Computed values

formula; symmetry; experimental value; theory; G_iso [GPa]; polycrystalline Young's modulus E [GPa]; isotropic transverse contraction ratio; C11 [GPa]; C12 [GPa]; C13 [GPa]
trigonal Pb5Ge3O11; P3; shear modulus = 23.82 GPa (trigonal, single crystal, 298 K, Hill average of single-crystal constants, adiabatic, ultrasonic pulse), Poisson's ratio = 0.248 (trigonal, single crystal, 298 K, Hill average of single-crystal constants, adiabatic, resonance), C11 = 68 GPa (298 K, ultrasonic), C12 = 25.7 GPa (298 K, ultrasonic), C13 = 18.9 GPa (298 K, ultrasonic); vdW-DF2; 20.5; 51.6; 0.259; 65.1; 25.8; 16.1
cubic Pb; Fm-3m; shear modulus = 5.4 GPa (approximate), Young's modulus = 16 GPa (thin rod), Poisson's ratio = 0.44 (fcc, 298 K), C11 = 49.5 GPa (fcc, single crystal, 298 K), C12 = 39.2 GPa (fcc, 298 K); RPBE; 10.3; 28.0; 0.366; 42.4; 31.0; 31.0
Nb; Im-3m; shear modulus = 37.5 GPa (bcc, polycrystal, 298 K), Young's modulus = 103 GPa, Poisson's ratio = 0.397 (bcc, 298 K), C11 = 247 GPa (single crystal, 300 K), C12 = 134.5 GPa (bcc); r2SCAN+D3; 25.3; 72.4; 0.433; 262; 141; 141
rock-salt CsF; -; shear modulus = 9.61 GPa (NaCl structure, polycrystal, 298 K, Voigt-Reuss-Hill average of single-crystal constants, from single-crystal elastic constants), Young's modulus = 25.41 GPa (NaCl structure, polycrystal, 298 K, Voigt-Reuss-Hill average of single-crystal constants, from single-crystal elastic constants), Poisson's ratio = 0.323 (NaCl structure, polycrystal, 298 K, Voigt-Reuss-Hill average of single-crystal constants, from single-crystal elastic constants), C11 = 50.8 GPa (300 K), C12 = 15.4 GPa (rocksalt); optB88-vdW; 11.1; 29.2; 0.320; 55.4; 12.9; 12.9
HfB2O5; P21/c; -; PBEsol; 142; 353; 0.246; 402; 144; 108
pyrite FeS2; Pa-3; shear modulus = 125.7 GPa (pyrite, 298 K, isotropic average), Young's modulus = 286.8 GPa (pyrite, 298 K, average value), Poisson's ratio = 0.16 (pyrite, isotropic mean value for mineral), C11 = 362 GPa (pyrite, single crystal), C12 = 31 GPa (single crystal, ultrasonic); OFR2; 143; 334; 0.164; 419; 39.1; 39.1
chalcopyrite CuGaS2; I-42d; -; AM05; 39.1; 102; 0.300; 116; 67.7; 69.0
GaV4S8; F-43m; -; r2SCAN+rVV10; 52.8; 132; 0.246; 144; 57.3; 57.3